Simulation summary

1. CdZnS2 (space group No. 115), P222 order: Stillinger-Weber (force field) cell volume per atom 22 Å³/atom
2. TiSnO4 (space group No. 30), -2.4% uniaxial strain along [010]: PET-MAD-S 1.6 (machine-learned potential) cell volume per atom 11 Å³/atom
3. Al2AsSb (space group R3m), -0.75% biaxial strain in the (0001) plane: LDA cell volume per atom 25 Å³/atom
4. TiNbGe4 (space group No. 22), at 5 GPa: SCAN cell volume per atom 15 Å³/atom
5. Ge2STe (space group No. 8), -0.75% biaxial strain in the (100) plane: PW91 cell volume per atom 24 Å³/atom
6. HfZrN2 (space group No. 51), -2.4% biaxial strain in the (010) plane: r²SCAN cell volume per atom 11 Å³/atom
7. Pb2ZrTiO6 (space group No. 99), -0.8% biaxial strain in the (001) plane: GGA-PBEsol cell volume per atom 13 Å³/atom
8. HfZrSe4 (space group Pmmn): GGA-PBE cell volume per atom 24 Å³/atom
9. wurtzite ZnO (space group P63mc): GGA-PBEsol cell volume per atom 12 Å³/atom; vs expt.: volume 11.90 Å³/atom (293 K, diffraction)
10. B2NP (space group No. 160), -1.6% biaxial strain in the (0001) plane: GFN1-xTB (tight binding) cell volume per atom 9 Å³/atom
11. Ti2SiGe (space group No. 47): LDA cell volume per atom 14 Å³/atom
12. In4NPAs2 (space group Pm), +1.2% uniaxial strain along [010]: PBEsol+D3 cell volume per atom 24 Å³/atom
13. MgZnSiO4 (space group No. 74), -1.6% biaxial strain in the (001) plane: rigid-ion Morse (force field) cell volume per atom 10 Å³/atom
14. Sn2S3Se (space group No. 44), -0.75% biaxial strain in the (001) plane: PBE+D3(BJ) cell volume per atom 24 Å³/atom
15. HfZrC2 (space group No. 166), at 2.5 GPa: GGA-PBE cell volume per atom 13 Å³/atom
16. HfSiS (space group No. 129): GGA-PBE cell volume per atom 17 Å³/atom; vs expt.: volume 16.52 Å³/atom (diffraction)